Computed values

Rb [Im-3m], at 3 GPa | r²SCAN | DOS within ~0.2 eV of E$_F$ 0.852 states/eV per atom | mean Fermi velocity ⟨v$_F$⟩ 6.689 10⁵ m/s | Drude plasma energy ħω_p averaged over directions 4.240 eV | direction-averaged ρλ 19.01 10⁻¹⁶ Ω m² [expt.: Rb (Im-3m) at ambient pressure: plasma energy = 3.65 eV (from optical plasma edge, core polarisation neglected)]
zinc blende aluminum phosphide | LDA | conduction-band effective mass 0.31 m₀
wurtzite boron nitride | AM05 | conduction-band effective mass 0.41 m₀
diamond cubic tin, at a pressure of 4 GPa | PBEsol | a-axis length 6.371 Å | density 6.097 g cm⁻³ | avg. NN distance r$_{NN}$ 2.759 Å | shortest center-to-vertex distance in the Sn coordination polyhedron 2.759 Å | distance from tin to the furthest atom in its first coordination sphere 2.759 Å | volumetric change -7.602 % [expt.: Sn (cubic (FCC lattice), Fd-3m) at ambient pressure: a = 6.491 Å; Sn (grey, Fd-3m) at ambient pressure: density = 5.76 g/cm³ (298 K)]
rock-salt KBr [Fm-3m] | PET-OMAD-S (machine-learned potential) | volume per atom 35.1 Å³/atom [expt.: volume = 35.69 Å³/atom (diffraction)]
rock-salt ZrC [Fm-3m], at 6 GPa | PBEsol | λ$_e$-ph 0.163 | electronic mean free path ℓ at 300 K 24.83 nm
Nowotny–Juza lithium zinc nitride | HSE06@PBE | calculated bandgap 1.94 eV [expt.: band gap = 1.91 eV (at an unstated temperature)]
c-silicon, at a pressure of 4 GPa | r2SCAN+rVV10 | volume per atom 19.3 Å³/atom [expt.: Si (Fd-3m) at ambient pressure: volume = 20.02 Å³/atom (300 K, diffraction)]
Cu$_3$Rh [Pm$\bar{3}$m, No. 221] | PBEsol | density 10.15 g cm⁻³ | avg. NN distance r$_{NN}$ 2.570 Å | a-axis length 3.634 Å | mean separation ⟨d⟩ between rhodium and its 12 closest neighbors 2.570 Å | mean separation ⟨d⟩ between copper and its 12 closest neighbors 2.570 Å
rock-salt SrS [Fm-3m], +4.5% biaxial strain in the (111) plane, other dimensions held | HSE06@PBE | calculated bandgap 3.53 eV [expt.: unstrained SrS (Fm-3m): band gap = 4.1 eV (298 K)]
ZrTiC [R3m] | PBEsol | electron-phonon resistivity at 300 K 22.7 uOhm cm
cubic lithium sulfide, -1.2% (111) biaxial strain | PBEsol | harmonic average of the effective mass of holes over crystal directions 0.698 m₀ | polycrystalline shear modulus in the Voigt-Reuss-Hill approximation 34.58 GPa | Young's modulus E in the Hill approximation 82.66 GPa | E(ε) − E(0) 1.367 meV per atom | mean in-plane stress σ$_∥$ (positive = tensile) -1.243 GPa